When an atomically thin sheet of SnGeTe$_{2}$ is calculated with GGA-PBE, the mean 2D Young's modulus is 30.45 N/m.

We ran PET-MAD-S 1.6 (machine-learned potential) on Cs$_{2}$SeBr$_{6}$ (space group Fm$\bar{3}$m) and found that its cell volume per atom is 35.8 Å³ per atom.

When Pd$_{2}$YB$_{2}$C (space group I4/mmm) is calculated with GGA-PBE, the DOS near E$_{F}$ (about ±0.2 eV) is 0.465 states/eV per atom.

Experiment gives Fe2As (P4/nmm) a volume of 13.10 Å³/atom (diffraction). We ran GGA-PBEsol on Fe$_{2}$As (space group P4/nmm) and found that its cell volume per atom is 12.4 Å³ per atom.

We ran PBE0@PBE on ZnCd$_{2}$MgTe$_{4}$ (space group Cm) (+2% equibiaxial strain in (001)) and found that its computed minimum direct band gap is 2.230 eV.

When an atomically thin sheet of SnVS$_{4}$ is calculated with GGA-PBEsol (remark: doubtful), the magnetic moment per atom is 0.13 μ_B/atom.

We ran PBE+U on Sr2ScVO6 (space group P21/c) and found that its cell length a is 5.650 Å, its cell length b is 5.623 Å, its unit-cell parameter c is 9.735 Å and its conventional-cell β is 125.4 °.

We ran DFT-LDA on Co$_{3}$Ti$_{3}$GeSi$_{2}$ (space group P$\bar{6}$) (ε_[1$\bar{1}$00] = +1.2%, uniaxial) and found that its DOS near E$_{F}$ (about ±0.2 eV) is 0.810 states/eV per atom, its strain energy E$_{s}$ is 1.426 meV atom⁻¹ and its uniaxial stress σ (positive in tension) is 2.875 GPa.